Simulation summary

- CeNi4Zn in P-6m2: r²SCAN largest local moment 0.43 Bohr magnetons, net magnetization 0.02 T, abs((N_↑ − N_↓)/(N_↑ + N_↓)) at EF 30 %, energy by which FM order is favored over the best competing order 3.8 meV per magnetic atom
- inverse spinel Co₂SnO₄ in Imma: r²SCAN largest local moment 2.52 Bohr magnetons, net magnetization 0.00 T, energy by which FM order is favored over the best competing order -33 meV per magnetic atom [lab value: Co2SnO4 (alloy, Fd-3m): ordered moment = 2.04 μB (for Co, 1.6 K, neutron powder diffraction)]
- CdNi₂TeO₆ in R3: r²SCAN+U largest local moment 1.69 Bohr magnetons, net magnetization 0.00 T, energy by which FM order is favored over the best competing order -29 meV per magnetic atom
- Mn₇Ge₂ in P3̄m1: GGA-PBE largest local moment 2.55 Bohr magnetons, net magnetization 0.47 T, abs((N_↑ − N_↓)/(N_↑ + N_↓)) at EF 69 %, energy by which FM order is favored over the best competing order 7 meV per magnetic atom
- MnFe₂O₂F₄ in Pbcn: r²SCAN+U largest local moment 4.24 Bohr magnetons, net magnetization 0.00 T, energy by which FM order is favored over the best competing order -170 meV per magnetic atom
- LiCuFeF₆ in P4₂nm: r²SCAN+U largest local moment 4.03 Bohr magnetons, net magnetization 0.00 T, energy by which FM order is favored over the best competing order -18 meV per magnetic atom
- PtIrO₄ in I4₁md: r²SCAN (remark: the magnetic order is undecided) largest local moment 0.24 Bohr magnetons, net magnetization 0.10 T, abs((N_↑ − N_↓)/(N_↑ + N_↓)) at EF 13 %, energy by which FM order is favored over the best competing order 0.3 meV per magnetic atom
- GdTiMoN4 in Cmc21: r²SCAN largest local moment 6.87 Bohr magnetons, net magnetization 1.03 T, abs((N_↑ − N_↓)/(N_↑ + N_↓)) at EF 5 %, energy by which FM order is favored over the best competing order 1 meV per magnetic atom
- Na₅Fe₃O₈ in P4₃2₁2: r²SCAN+U largest local moment 3.94 Bohr magnetons, net magnetization 0.00 T, energy by which FM order is favored over the best competing order -19 meV per magnetic atom
- SrFe₂O₄ in R32: r²SCAN+U largest local moment 3.62 Bohr magnetons, net magnetization 0.00 T, energy by which FM order is favored over the best competing order -357 meV per magnetic atom
- 1T-MnO₂ in P3̄m1: r²SCAN+rVV10 largest local moment 2.57 Bohr magnetons, net magnetization 1.12 T, energy by which FM order is favored over the best competing order 1 meV per magnetic atom [lab value: MnO2 (rutile, P42/mnm): ordered moment = 2.34 μB (for Mn, neutron scattering)]
- PdTa₂O₆ in P4₂/mnm: r²SCAN largest local moment 1.27 Bohr magnetons, net magnetization 0.00 T, energy by which FM order is favored over the best competing order -32.2 meV per magnetic atom
- K5Sc3Mo2S10 in C2/m: r²SCAN largest local moment 1.83 Bohr magnetons, net magnetization 0.00 T, energy by which FM order is favored over the best competing order -172 meV per magnetic atom
- KAgTiF7 in P21: r²SCAN+U largest local moment 0.44 Bohr magnetons, net magnetization 0.00 T, energy by which FM order is favored over the best competing order -67 meV per magnetic atom
- Li₃Ni₄FeO₈ in P1̄: r²SCAN+U (remark: the magnetic order is undecided) largest local moment 3.97 Bohr magnetons, net magnetization 0.41 T, energy by which FM order is favored over the best competing order -54 meV per magnetic atom
- CoTiTe₂ in Cmce: r²SCAN+rVV10 (remark: the magnetic order is undecided) largest local moment 1.30 Bohr magnetons, net magnetization 0.00 T, abs((N_↑ − N_↓)/(N_↑ + N_↓)) at EF 0.0 %, energy by which FM order is favored over the best competing order 0.0 meV per magnetic atom
- Cs₂MnF₆ in Fm3̄m: r²SCAN+U (remark: the magnetic order is undecided) largest local moment 2.50 Bohr magnetons, net magnetization 0.20 T, energy by which FM order is favored over the best competing order 0.0 meV per magnetic atom
- Fe4Pd in R-3m: r²SCAN largest local moment 3.06 Bohr magnetons, net magnetization 2.21 T, abs((N_↑ − N_↓)/(N_↑ + N_↓)) at EF 57 %, energy by which FM order is favored over the best competing order 88 meV per magnetic atom
- BaFe₄O₇ in P312: r²SCAN largest local moment 3.85 Bohr magnetons, net magnetization 0.00 T, energy by which FM order is favored over the best competing order -413 meV per magnetic atom
- Ni₃PtO₆ in R3: r²SCAN largest local moment 1.58 Bohr magnetons, net magnetization 0.00 T, energy by which FM order is favored over the best competing order -8 meV per magnetic atom
- MnFeO₃ in Pnma: r²SCAN+rVV10 largest local moment 3.43 Bohr magnetons, net magnetization 0.00 T, energy by which FM order is favored over the best competing order -307 meV per magnetic atom
- Mn₂Fe₅O₁₂ in R3̄: r²SCAN+U largest local moment 3.97 Bohr magnetons, net magnetization 0.00 T, abs((N_↑ − N_↓)/(N_↑ + N_↓)) at EF 100 %, energy by which FM order is favored over the best competing order -121.1 meV per magnetic atom
- NaRuTeO6 in P2/c: r²SCAN+rVV10 largest local moment 1.51 Bohr magnetons, net magnetization 0.30 T
- Mn4Ni7Ga4 in P-43m: r²SCAN largest local moment 3.63 Bohr magnetons, net magnetization 1.14 T, abs((N_↑ − N_↓)/(N_↑ + N_↓)) at EF 50 %, energy by which FM order is favored over the best competing order 28 meV per magnetic atom